Computed values

We ran rev-vdW-DF2 on tetragonal Sn5CuO6 in P4mm, tetragonal ((001) biaxial strain, ε_∥ = +2.4%, ε_⊥ = 0) and found that its mean distance to the nearest neighbour is 2.198 Å, its shortest distance from O to its first shell of neighbours is 1.990 Å and its longest distance from O to its first shell of neighbours is 2.288 Å.
We ran SCAN on AlMn2B2 MAB phase in Cmmm, orthorhombic and found that its density of states within about 0.2 eV of the Fermi level is 0.295 states/eV per atom, its spin polarisation near the Fermi level is 49.94 % and its largest spin moment on one atom is 0.510 μB. As measured, it has an ordered moment of 0.71 μB (for Mn, at 1.6 K, by neutron diffraction).
We ran DFT (PBE) on rhombohedral Al4NiPt3 in R3, rhombohedral (+3% axial strain in the [11-20] direction) and found that its density of states within about 0.2 eV of the Fermi level is 0.214 states/eV per atom, its energy relative to the unstrained cell is 7.223 meV/atom and its uniaxial stress, positive in tension is 5.374 GPa.
We ran DFT (PBE) on Na5Sb5P6H2 in Cm and found that its mean electron effective mass is 0.44 m_e.
When orthorhombic Cd2SSe in I2_12_12_1, orthorhombic (under biaxial strain of +2% in the (001) plane) is calculated with PET-OMat-S (machine-learned potential), the volume is 28.3 Å³/atom.
We ran PBE+D3(BJ) on hexagonal NbSSe in P-6m2, hexagonal (under biaxial strain of -1.5% in the (0001) plane) and found that its strain normal to the (0001) plane is 0.636 %.
When monoclinic In3Cu7 in C2, monoclinic (+2% axial strain in the [010] direction) is calculated with DFT (PBE) (remark: doubtful), the uniaxial stress, positive in tension is 1.605 GPa.
We ran CHGNet 0.3.0 (machine-learned potential) on Ni3Si in Pm-3m (on the lattice of Ni3Ge) and found that its shear modulus (Hill average) is 22.51 GPa, its Young's modulus (Hill average) is 64.31 GPa, its elastic constant C11 is 165.2 GPa, its elastic constant C12 is 141.8 GPa, its elastic constant C44 is 34.79 GPa and its Poisson's ratio (Hill average) is 0.428. As measured, unstrained Ni3Si (Pm-3m) has a Young's modulus of 139.3 GPa.
We ran DFT (PBE) on V3NiSi4 in R3 and found that its density of states within about 0.2 eV of the Fermi level is 0.713 states/eV per atom.
When CsCl-type CuPd (pressurized to 6 GPa) is calculated with revPBE (remark: doubtful), the density of states within about 0.2 eV of the Fermi level is 0.649 states/eV per atom.
When rhombohedral Cs6OI4 in R-3c, rhombohedral is calculated with LAK, the mean electron effective mass is 0.37 m_e.
We ran r2SCAN0 on rhombohedral SnNiCl6 in R3, rhombohedral and found that its largest spin moment on one atom is 1.703 μB.
When trigonal Sn6Cu2Ni3Co in P-3m1, trigonal is calculated with r2SCAN meta-GGA, the density of states within about 0.4 eV of the Fermi level is 0.491 states/eV per atom.
We ran revPBE+D3(BJ) on AlN (same cell size and shape as GaN) and found that its elastic constant C33 is 284.8 GPa, its elastic constant C44 is 104.9 GPa, its Poisson's ratio (Hill average) is 0.129, its longitudinal speed of sound in a polycrystal is 9.667 km/s, its transverse speed of sound in a polycrystal is 6.309 km/s and its elastic Debye temperature is 910.4 K. Experimentally, unstrained AlN (P63mc) has a C44 of 125 GPa, a Poisson's ratio of 0.25 (ceramic, hot-pressed), a longitudinal speed of sound of 10.72 km/s (typical polycrystalline ceramic, density 3.23 g/cm3) and a transverse speed of sound of 6.4 km/s (from the single-crystal elastic constants). Experimentally, unstrained AlN (wurtzite, P63mc) has a C33 of 390 GPa (300 K) and a Debye temperature of 950 K (0 K, calorimetric).
We ran PET-OMAD-S+D3(BJ) (machine-learned potential) on beta-SbO2 in C2/c, monoclinic (+3% axial strain in the [100] direction) (remark: without LO-TO splitting) and found that its highest zone-center phonon frequency is 749 cm-1.
When TiO2(B) in C2/m, monoclinic (+2% axial strain in the [010] direction) is calculated with DFT (PBE), the volume is 12.3 Å³/atom. In the lab, unstrained TiO2 (P42/mnm) shows a volume of 10.41 Å³/atom (diffraction).